First-principles data

LaBi3Ge3Se9S3 (space group R3c, rhombohedral) | r²SCAN | mean atomic volume 26.7 Å3/atom
SrLaTi2O5N (space group Pc, monoclinic) | HSEsol | mean atomic volume 11.7 Å3/atom
Ag2Mo3Te6 (space group C2/m, monoclinic) | r2SCAN+rVV10 | mean atomic volume 23.9 Å3/atom
TiTa17C9 (space group R3m, rhombohedral) | r²SCAN | mean atomic volume 13.8 Å3/atom
LiCaBr3Cl2 (space group P21, monoclinic) | HSEsol | mean atomic volume 29.3 Å3/atom
Cu6HfTaTe7I (space group Cm, monoclinic) | r2SCAN+rVV10 | mean atomic volume 26.3 Å3/atom
Ti5C4H (space group C2/m, monoclinic) | r²SCAN | mean atomic volume 10.2 Å3/atom
ZrRuRhAl (space group P63mc, hexagonal) | r²SCAN | mean atomic volume 16.4 Å3/atom
TaSn2 (space group P6222) | r²SCAN | mean atomic volume 20.6 Å3/atom; vs observed: TaSn2 (Fddd): volume = 22.04 Å³/atom (diffraction)
Nb6PtAl (space group Pm-3, cubic) | r²SCAN | mean atomic volume 17.3 Å3/atom
Mn3VS4 (space group Pm-3m, cubic) | r2SCAN+rVV10 | mean atomic volume 16.7 Å3/atom
ZnBe3Se4 (space group I-42m, tetragonal) | HSE06 | mean atomic volume 18.4 Å3/atom